Calculated properties

Task: estimate the DFT-LDA result for B1 C2 Ga1 K2 (space group C2/m, No. 12) (remark: doubtful: it includes the strain energy of another functional's geometry).
Answer: mixing energy relative to KBC and KGaC in the P63/mmc structure 103.3 meV atom⁻¹

Task: estimate the DFT (PBEsol) result for L12 TiPd3 (+1.5% biaxial strain in the (111) plane) (remark: doubtful: the average over energy may be far from the value at the Fermi level itself, and can even change the other way).
Answer: N(E) within ~0.2 eV of E_F 0.591 states/eV per atom

Q: What does PET-OMat-S (machine-learned potential) give for K3 Nb1 Se4 (space group I-43m, No. 217)?
A: The formation enthalpy is -1.10 eV/atom.

Task: estimate the rigid-ion Morse (force field) result for rock-salt ZnO (-1% uniaxial strain along [001]) (remark: without LO-TO splitting).
Answer: highest Γ-point phonon frequency 373 cm-1
As measured, ZnO (P63mc) has a highest zone-centre phonon of 552 cm⁻¹ (the silent B1 mode, at 10 K, by inelastic neutron scattering, on a single crystal).

Task: estimate the HSE06 hybrid DFT result for Cu1 In1 Ni1 (space group Imma, No. 74) (remark: doubtful: it includes the strain energy of another functional's geometry).
Answer: formation enthalpy 0.00 eV/atom

Task: estimate the DFT (PBEsol) result for Au1 Ni1 Ti2 (space group P4mm, No. 99) (+2.4% biaxial strain in the (100) plane).
Answer: volume per atom 15.0 Å3/atom

Q: What does HSE06 hybrid DFT give for In1 Na1 Te2 (space group P-3m1, No. 164) (remark: doubtful: it includes the strain energy of another functional's geometry)?
A: The formation enthalpy is -0.65 eV/atom.

Q: What does DFT (PBEsol) give for Ge1 O2 (space group C222_1, No. 20)?
A: The softest optical mode frequency at q = 0 (negative if unstable) is -65.15 cm-1, the ⟨ε_∞⟩ is 2.797 and the orientationally averaged refractive index in the long-wavelength limit is 1.672.
In experiments on Ge1 O2 (P42/mnm), the electronic permittivity is 4.4 (along c). In experiments on Ge1 O2 (amorphous), the refractive index is 1.607 (at 589 nm).

Q: What does r2SCAN+D3(BJ) give for Re1 S8 Ti1 V2 (space group Pmm2, No. 25)?
A: The net magnetization is 0.10 μB per atom.

Q: What does HSE06 hybrid DFT give for Cd1 Mg2 O4 Zn1 (space group P-4m2, No. 115) (at 4 GPa)?
A: The calculated direct band gap is 2.987 eV.

Q: What does r2SCAN meta-GGA give for Li1 N2 Ta1 (space group I-42d, No. 122)?
A: The formation enthalpy is -1.20 eV/atom.

Q: What does BLYP give for ScO2 (space group C2/m) (+3% uniaxial strain along [100])?
A: The volume per atom is 11.3 Å3/atom.